First-principles data

## vacancy-ordered double perovskite Cl6Cs2Mo
PBE results
D_calc: 3.253 g/cm3
average distance from each atom to its closest neighbor: 2.697 Å
a-axis lattice constant: 10.55 Å
mean distance d_avg of the 6 nearest atoms from the Mo site: 2.400 Å
experiment: a = 10.27 Å (powder)

## Ge4PbSi3 in P3m1
PET-OMat-S (machine-learned potential) results
C44: 28.32 GPa

## CHf3N2 in C2/m
r²SCAN results
a-axis lattice constant: 16.72 Å
b: 3.222 Å
c-axis lattice parameter: 5.587 Å
D_calc: 13.47 g/cm3
average distance from each atom to its closest neighbor: 2.257 Å

## FeNbSe4 in P-6m2
rev-vdW-DF2 results
cell volume per atom: 20.3 Å³ per atom

## MgCdZnTe3 in P3m1
MACE-MPA-0+D3(BJ) (machine-learned potential) results
C44: 10.97 GPa
Poisson's ratio νH in the Hill approximation: 0.362
polycrystalline longitudinal sound velocity: 3.525 km/s
isotropic aggregate VS: 1.639 km/s
θD from the mean sound velocity: 172.7 K

## CdO2Zn in P3m1
r2SCAN+D3(BJ) results
theoretical energy band gap: 0.40 eV

## Ga2InN3 in P3m1
PBE results
a-axis lattice constant: 3.330 Å
c-axis lattice parameter: 8.220 Å
D_calc: 6.231 g/cm3
average distance from each atom to its closest neighbor: 1.991 Å

## paraelectric LiNbO3
PBEsol results
a-axis lattice constant: 5.184 Å
c-axis lattice parameter: 13.64 Å
D_calc: 4.642 g/cm3
average distance from each atom to its closest neighbor: 1.972 Å
shortest Li–X distance (X in the first shell): 1.971 Å
maximum distance from Li to its first-shell neighbors: 1.971 Å
experiment: a = 5.138, c = 13.499 Å (diffraction); LiNbO3 (trigonal 3m, R3c): density 4.64 g/cm³ (single crystal)